dititanium carbide (space group P-62m, hexagonal)
functional: MACE-MPA-0 (machine-learned potential)
volume: 11 Å³ per atom

rock-salt TaC (space group Fm-3m)
functional: r²SCAN
volume: 11 Å³ per atom
experiment: volume = 11.04 Å³/atom (diffraction)

VWPd4 (space group P4/mmm, tetragonal)
functional: SevenNet-l3i5 (machine-learned potential)
volume: 15 Å³ per atom

HgTcF6 (space group C2/m, monoclinic)
functional: r2SCAN+D3(BJ)
volume: 14 Å³ per atom

K2AuAgO4 (space group Amm2, orthorhombic)
functional: PBEsol
volume: 19 Å³ per atom

Hf2NbMoC4 (space group R3m, rhombohedral)
functional: MACE-MPA-0 (machine-learned potential)
volume: 12 Å³ per atom

niobium(IV) telluride (space group P-6m2, hexagonal)
functional: rVV10
volume: 28 Å³ per atom
experiment: NbTe2 (C2/m): volume = 26.20 Å³/atom (diffraction)

Mn2FeGe (space group F-43m, cubic)
functional: PBEsol
remark: doubtful
volume: 11 Å³ per atom

In2AuCoSb2 (space group R-3m, rhombohedral)
functional: PET-OMat-S (machine-learned potential)
volume: 23 Å³ per atom

Hf2ZrPt3Al3 (space group Amm2, orthorhombic)
functional: PBEsol
volume: 17 Å³ per atom

AgIn2SbTe2 (space group Cmc2_1, orthorhombic)
functional: PBEsol
volume: 34 Å³ per atom

NiAl4 (space group I4/mmm, tetragonal)
functional: r²SCAN
volume: 14 Å³ per atom

Sc3SnS2 (space group C2/m)
functional: PET-OMat-S (machine-learned potential)
volume: 20 Å³ per atom

Bi5Sb3O14 (space group P-1, triclinic)
functional: r²SCAN
volume: 15 Å³ per atom

Ta2Au (space group P-1)
functional: EAM (force field)
remark: doubtful: it relaxed to a cell whose proportions differ from the given one's by over 8%
volume: 18 Å³ per atom

K4ICl3 (space group Pm-3m)
functional: LDA
volume: 32 Å³ per atom

SrCaIr3Rh (space group R3m)
functional: PET-MAD-S 1.6 (machine-learned potential)
volume: 18 Å³ per atom

Mg2VBr6 (space group C2/m)
functional: rev-vdW-DF2
volume: 26 Å³ per atom

TaMoReS6 (space group Cm)
functional: BEEF-vdW
volume: 20 Å³ per atom

PbCd3Se2Te2 (space group Amm2, orthorhombic)
functional: PBEsol
volume: 32 Å³ per atom

Ca6Cu2N4SO (space group I4/mmm, tetragonal)
functional: r²SCAN
volume: 16 Å³ per atom

In3Al2B3P8 (space group P222, orthorhombic)
functional: r²SCAN
volume: 19 Å³ per atom

BaIr (space group Pnma, orthorhombic)
functional: r²SCAN
volume: 31 Å³ per atom

SrRhO6I (space group P312, trigonal)
functional: r²SCAN
volume: 14 Å³ per atom